First-principles data

compound	symmetry	system	expt.	method	remark	result
CdPb2SnTe4	R3m	-	-	PET-OMat-S (machine-learned potential)	-	energy of formation -0.3 eV/atom
MgZnSSe	R3m	-	-	vdW-DF-C09	-	mean electron mass 0.16 m_e
WReSeS3	-	sheet	-	SOGGA	-	energy of formation -0.6 eV/atom
CdHgSSe	Ima2	+2% biaxial strain in the (001) plane	-	r2SCAN	-	lattice constant a 8.710 Å; lattice constant b 8.700 Å; lattice constant c 11.71 Å; density 6.347 g/cm³; mean distance to the nearest neighbour 2.597 Å; shortest distance from Hg to its first shell of neighbours 2.590 Å
Au4FeGa2Mn	P4/mmm	-	-	PBEsol+DMFT	-	calculated band gap 0.0 eV
Cl5H6SeSi2Ta	Cmc21	-	-	vdW-DF-cx	doubtful: it includes the strain energy of another functional's geometry	energy of formation -0.7 eV/atom
Ni3Se2	Cmcm	-	Ni3Se2 (R32): volume 15.22 Å³/atom (diffraction)	MACE-MPA-0 (machine-learned potential)	-	volume 14 Å³/atom
NbNiSi3	Cmmm	-1.6% uniaxial strain along [001]	-	LDA	-	density of states within about 0.2 eV of the Fermi level 0.517 states/eV per atom
Ga2SSe	Cm	-2% uniaxial strain along [100]	-	HSE06+D3	-	lattice constant a 9.741 Å; lattice constant b 3.698 Å; lattice constant c 5.753 Å; density 4.158 g/cm³; mean distance to the nearest neighbour 2.378 Å; shortest distance from S to its first shell of neighbours 2.349 Å
Na2S4TaV	P-6	-	-	r2SCAN	-	volume 17 Å³/atom
Ca2Ir4Pb3Zn	P-4m2	-	-	BLYP	doubtful: it includes the strain energy of another functional's geometry	energy of formation -0.1 eV/atom
Ir2MnTa	P4/mmm	spins up-up-down	-	BLYP	-	largest spin moment on one atom 2.699 μB
Al3PtTa2	R-3m	-	-	LDA	-	calculated band gap 0.0 eV
C24H10F24N10Rh2	P-1	at 0.5 GPa	-	rVV10	-	change in volume -3.591 %
InS2Y	Cmme	-	-	LDA	-	density of states within about 0.4 eV of the Fermi level 0.203 states/eV per atom
AsBiTe	Pnma	-	-	LDA (VWN)	doubtful: the gap is so narrow that the bands may be crossed or inverted	calculated smallest direct gap 0.220 eV
TiSSe	I212121	-	-	PET-OMAD-S (machine-learned potential)	-	volume 26 Å³/atom
CdHgS2	P21	-	-	B3LYP	-	calculated band gap 1.5 eV
Al3Ir4Ti	P4/mmm	-	-	r2SCAN	-	volume 14 Å³/atom
CuPd2Sn4	R-3m	+3% biaxial strain in the (11-20) plane	-	HSE06	-	density of states within about 0.2 eV of the Fermi level 0.300 states/eV per atom; energy relative to the unstrained cell 12.87 meV/atom; mean in-plane stress, positive in tension 3.014 GPa
C20F18N4	P-1	-	-	LDA	doubtful: it includes the strain energy of another functional's geometry	energy of formation -0.9 eV/atom
Sr2GaSiAs	P21/m	-	-	HSE06	doubtful: it includes the strain energy of another functional's geometry	energy of formation -0.7 eV/atom
pyrochlore lanthanum stannate	-	-3% uniaxial strain along [001]	unstrained La2Sn2O7 (pyrochlore, Fd-3m): band gap 4.3 eV	PBEsol	-	calculated band gap 2.7 eV
Ca3Pt4Y	I4/mmm	+0.75% uniaxial strain along [001]	-	r2SCAN+D3(BJ)	-	volume 20 Å³/atom